BeCd2InLiMgS6 [P2/m, #10] / r2SCAN+rVV10 / cell volume per atom: 22.1 A^3/atom
Pr3RhTe4 [I-42d, #122] / r2SCAN+rVV10 / cell volume per atom: 28.6 A^3/atom
Mg2Ta3Mo2Si2N10 [R3m] / r²SCAN / cell volume per atom: 10.4 A^3/atom
Ba2O3Zn [Immm, #71] / r2SCAN+rVV10 / cell volume per atom: 17.4 A^3/atom [observed: Ba2O3Zn (C2/c): volume = 17.36 Å³/atom (diffraction)]
Mg6Pt5Zn [P2/m, #10] / r²SCAN / cell volume per atom: 15.7 A^3/atom
Ge12O36PdSn5 [C2, #5] / r2SCANh / cell volume per atom: 13.0 A^3/atom
GdH6NaRb2 [Fm-3m, #225] / r²SCAN / cell volume per atom: 18.8 A^3/atom
Ca4NiHf3O12 [P-1] / r²SCAN / cell volume per atom: 12.0 A^3/atom
ordered Cd0.25Zn0.75O [Cmcm, #63] / r²SCAN / cell volume per atom: 13.4 A^3/atom
AcAl3 [P63/mmc] / r²SCAN / cell volume per atom: 24.4 A^3/atom
CoMn3MoN5 [Cmc2_1, #36] / r²SCAN / cell volume per atom: 9.6 A^3/atom
Ni6Tm3Zn2 [Im-3m, #229] / r²SCAN / cell volume per atom: 15.2 A^3/atom